* RbAgO2 (Cmcm): DFT-LDA mean electronic dielectric constant ε∞ 3.964, zero-frequency electronic refractive index (directional average) 1.991
* MgCd5S4TeSe (Cm): SevenNet-0 (machine-learned potential) average volume per atom 27.8 Å³ per atom
* InTaO4 (C2/m): DFT (PBEsol) average volume per atom 14.2 Å³ per atom; vs experiment: InTaO4 (P2/c): volume = 11.98 Å³/atom (diffraction)
* GaAl2As3 (Immm): PET-OMAD-S (machine-learned potential) (remark: without LO-TO splitting) highest phonon wavenumber at q = 0 (without LO–TO splitting) 229 1/cm
* ZrRuFeSn (F-43m), +2.4% uniaxial strain along [110]: DFT-LDA calculated Eg 0.00 eV
* ZrMoN (P4/nmm): PET-MAD-S 1.6 (machine-learned potential) (remark: without LO-TO splitting) highest phonon wavenumber at q = 0 (without LO–TO splitting) 551 1/cm
* NaZnP (P-6m2): SCAN formation energy from the elements -0.50 eV/atom
* BaLa2Ru (R3m): rev-vdW-DF2 (remark: doubtful: it includes the strain energy of another functional's geometry) formation energy from the elements -0.11 eV/atom
* sodium hydrogen selenide (P21/m): DFT (PBEsol) average volume per atom 18.8 Å³ per atom
* Ta3NbRe2 (P4/mmm): DFT (PBEsol) density of states within about 0.2 eV of the Fermi energy 0.409 states/eV per atom, GH 122.7 GPa, isotropic Young's modulus in the Voigt–Reuss–Hill (VRH) scheme 318.1 GPa, C11 449.7 GPa, C12 177.8 GPa, C13 169.1 GPa
* IrNi2InB (P4/mmm): OFR2 average volume per atom 12.6 Å³ per atom
* VCuPd2 (I-4m2): DFT (PBEsol) aggregate compressional wave velocity VP 5.422 km/s, transverse sound velocity vt of the polycrystalline aggregate 2.724 km/s, elastic Debye temperature θD 383.3 K
* TiNb2Pt (P42/mmc): HSE06 hybrid DFT calculated Eg 0.00 eV
* Pb5CdS5Se (P3m1), -1% uniaxial deformation along [0001]: HISS+SOC calculated minimum direct band gap 0.636 eV
* BaAlF6 (Fm-3m): DFT (PBEsol) average volume per atom 20.9 Å³ per atom
* NbPt2 (I4/mmm): PET-MAD-S 1.6 (machine-learned potential) C44 80.69 GPa, Poisson's ratio νH in the Hill approximation 0.408